Computed values

1. TiGeSi (Cmcm): r2SCAN+rVV10 formation energy -0.5 eV/atom
2. Sn3WO6 (C2/c): DFT-r2SCAN formation energy -1.6 eV/atom
3. α-Fe2O3 (R-3c): DFT-r2SCAN formation energy -1.7 eV/atom; vs measured: formation enthalpy = -822.2 kJ/mol (trigonal, 293 K)
4. LaGd3 (P63/mmc): DFT-r2SCAN formation energy 0.0 eV/atom
5. TaMoN (No. 129): DFT (LDA) formation energy -1.0 eV/atom
6. AlSb (F-43m): r2SCAN+rVV10 formation energy -0.2 eV/atom; vs measured: formation enthalpy = -50.4 kJ/mol (298 K)
7. La3BCCl3 (No. 11): DFT-r2SCAN formation energy -1.7 eV/atom
8. Nb11Ga4 (P2/m): DFT-r2SCAN formation energy -0.3 eV/atom
9. Mg4HgS5 (Cmc21): DFT-HSE06 formation energy -1.3 eV/atom
10. W5Mo3 (No. 123): r2SCAN+rVV10 formation energy 0.0 eV/atom
11. Zr2MnFe3 (No. 166): DFT-r2SCAN formation energy -0.2 eV/atom
12. CaHgO2 (No. 166): HSEsol formation energy -1.8 eV/atom
13. Pb3TiO5 (No. 1): DFT-r2SCAN formation energy -1.8 eV/atom
14. Cd31NiSe32 (No. 2): DFT-r2SCAN formation energy -0.6 eV/atom
15. K3SiS3 (C2/m): DFT-r2SCAN formation energy -1.3 eV/atom
16. Hf6C5 (No. 12): DFT-r2SCAN formation energy -1.1 eV/atom
17. Ti15SbS32 (No. 166): DFT-r2SCAN formation energy -1.4 eV/atom
18. RhZr4N3 (P63/mmc): DFT-r2SCAN formation energy -1.6 eV/atom
19. Ba5Nb2O10 (No. 36): DFT-HSE06 formation energy -2.9 eV/atom
20. Li2NdZn4 (No. 139): r2SCAN+rVV10 formation energy -0.3 eV/atom
21. Ti3TcZn2 (P-3m1): DFT-r2SCAN formation energy -0.4 eV/atom
22. ZnWO4 (zinc tungstate) (No. 13): r2SCAN+rVV10 formation energy -2.2 eV/atom; vs measured: formation enthalpy = -1231 kJ/mol (298 K, Kubaschewski's thermochemical tables)
23. BaMnF5 (P212121): r2SCAN+rVV10 formation energy -3.5 eV/atom
24. AlVMoO7 (Pnma): DFT-r2SCAN formation energy -2.5 eV/atom
25. monoclinic ferric arsenate: r2SCAN+rVV10 formation energy -1.5 eV/atom; vs measured: formation enthalpy = -899 kJ/mol (298.15 K, calorimetry)
26. YMoN2 (No. 194): DFT-r2SCAN formation energy -1.0 eV/atom
27. Li4Ni3Mn3W2O16 (No. 8): r2SCAN+U formation energy -2.0 eV/atom
28. Er3Rh7P4 (C2/m): DFT-r2SCAN formation energy -1.2 eV/atom
29. ScTiGe4 (No. 38): DFT-r2SCAN formation energy -0.5 eV/atom
30. TiV3C2 (No. 8), nonmagnetic calculation: DFT-r2SCAN formation energy -0.6 eV/atom
31. 2H-TaSe2 (P63/mmc), no spin: r2SCAN+rVV10 formation energy -0.9 eV/atom
32. La5As4Se (No. 71): r2SCAN+rVV10 formation energy -2.0 eV/atom